Computed values

Zn2Hg2SSe3 (space group P3m1), +0.8% biaxial strain in the (0001) plane; Stillinger-Weber (force field); cell volume per atom 24.9 A^3/atom
C7H8O (space group P2_1); HSE06+D3(BJ); electron band mass 1.65 m₀
Ga2TeS (space group P4/mmm), at 1 GPa; GGA-PBEsol; mean density of states in a window of roughly ±0.2 eV centred on EF 0.339 states/eV per atom; mean Fermi velocity ⟨vF⟩ 9.066 10⁵ m/s
Hf5Al4 (space group P63/mcm); GGA-PBEsol; bulk modulus B 116 GPa
Mg2HgZnSe3S (space group Cm), pressure: 3 GPa; HSE06 hybrid DFT; maximum distance from Se to its first-shell neighbors 2.644 angstrom; volumetric strain -4.807 %
WSi4C5 (space group P3m1); PBEsol+SOC; calculated bandgap energy 0.00 eV
Ga2S3 (space group I41md), +2% uniaxial strain along [001]; PET-OMat-S+D3(BJ) (machine-learned potential); energy relative to the unstrained structure 1.338 meV per atom; uniaxial tensile stress (negative in compression) 0.901 GPa
Mg2Zn5Se2Te5 (space group R3m), in the Mg2Cd5Se2Te5 lattice; r2SCAN meta-GGA; mean NN distance 2.731 angstrom; average distance from the Zn site to its 4 nearest neighbors 2.759 angstrom
Ag3AsO3 (space group R3c), (0001) in-plane biaxial strain of -0.75%; GGA-PBEsol; hole effective mass mh* harmonically averaged over directions 1.188 m₀; energy relative to the unstrained structure 0.646 meV per atom; mean in-plane normal stress in the tension-positive convention -0.764 GPa
Pb2LiCuS2F2 (space group P-4m2); GGA-PBEsol; electron band mass 0.44 m₀
CoAg4Cu3 (space group P3m1), -0.75% biaxial strain in the (10-10) plane; DFT-LDA; total magnetic moment per atom 0.21 Bohr magnetons per atom
Nb3CoNi2Si3 (space group P3m1); GGA-PBEsol (remark: doubtful: the average over energy may be far from the value at the Fermi level itself, and can even change the other way); mean density of states in a window of roughly ±0.2 eV centred on EF 0.499 states/eV per atom
Y4Zn4AlPb (space group P4/m), (100) in-plane biaxial strain of -0.8%; HSE06 hybrid DFT; calculated bandgap energy 0.00 eV
ScRhIn5 (space group P4/mmm), [100] axis strained by +1%, remaining dimensions unchanged; GGA-PBEsol; mean density of states in a window of roughly ±0.2 eV centred on EF 0.334 states/eV per atom; energy relative to the unstrained structure 0.898 meV per atom; uniaxial tensile stress (negative in compression) 1.420 GPa
VGa2O4 (space group Imma); GGA-PBEsol; E_f -1.90 eV atom⁻¹
L12 VRh3, (001) in-plane biaxial strain of -1.6%; r2SCAN+rVV10; mean Fermi velocity ⟨vF⟩ 5.160 10⁵ m/s; energy relative to the unstrained structure 10.89 meV per atom; mean in-plane normal stress in the tension-positive convention -8.380 GPa
MoAu3 (space group R-3m); EAM (force field); G_VRH 29.17 GPa; Young's modulus (Voigt–Reuss–Hill average) 82.21 GPa; single-crystal elastic constant C11 206.0 GPa; single-crystal elastic constant C12 130.6 GPa; single-crystal elastic constant C13 118.4 GPa; single-crystal elastic constant C33 213.3 GPa
ordered Cd0.2Hg0.8Se (space group I-4), (001) in-plane biaxial strain of -3%; r2SCAN meta-GGA; cell volume per atom 29.0 A^3/atom
C4H6O2 (space group P2_1/c), pressure: 3 GPa; r2SCAN+D4; cell volume per atom 7.3 A^3/atom [experiment: C4H6O2 (P21/c) at ambient pressure: volume 8.96 Å³/atom (180 K, diffraction)]
CaBi2GeO6 (space group R3); SevenNet-0 (machine-learned potential); E_f -1.75 eV atom⁻¹
Zn4N (space group Pm-3m); GGA-PBEsol; wavenumber of the lowest-lying optical phonon at the Brillouin zone centre (negative if imaginary) -86.18 cm^-1
Sc3Hf2N4 (space group R-3m), uniaxially strained by -1% along [0001]; r2SCAN meta-GGA; mean density of states in a window of roughly ±0.2 eV centred on EF 0.317 states/eV per atom; energy relative to the unstrained structure 1.205 meV per atom; uniaxial tensile stress (negative in compression) -3.084 GPa
Bi2OS2 (space group P4/nmm), -1.5% biaxial strain in the (001) plane; DD-PBE0; calculated bandgap energy 1.20 eV [experiment: unstrained Bi2OS2 (tetragonal layered, CeOBiS2 type, P4/nmm): band gap 0.99 eV (powder, diffuse reflectance)]
ZrMn2Pd9 (space group P4/mmm), uniaxially strained by -1.2% along [100]; GGA-PBEsol; mean density of states in a window of roughly ±0.4 eV centred on EF 0.741 states/eV per atom; near-EF spin polarization 11.71 %; largest local spin magnetic moment μ_spin 3.814 μB; energy relative to the unstrained structure 0.854 meV per atom; uniaxial tensile stress (negative in compression) -1.551 GPa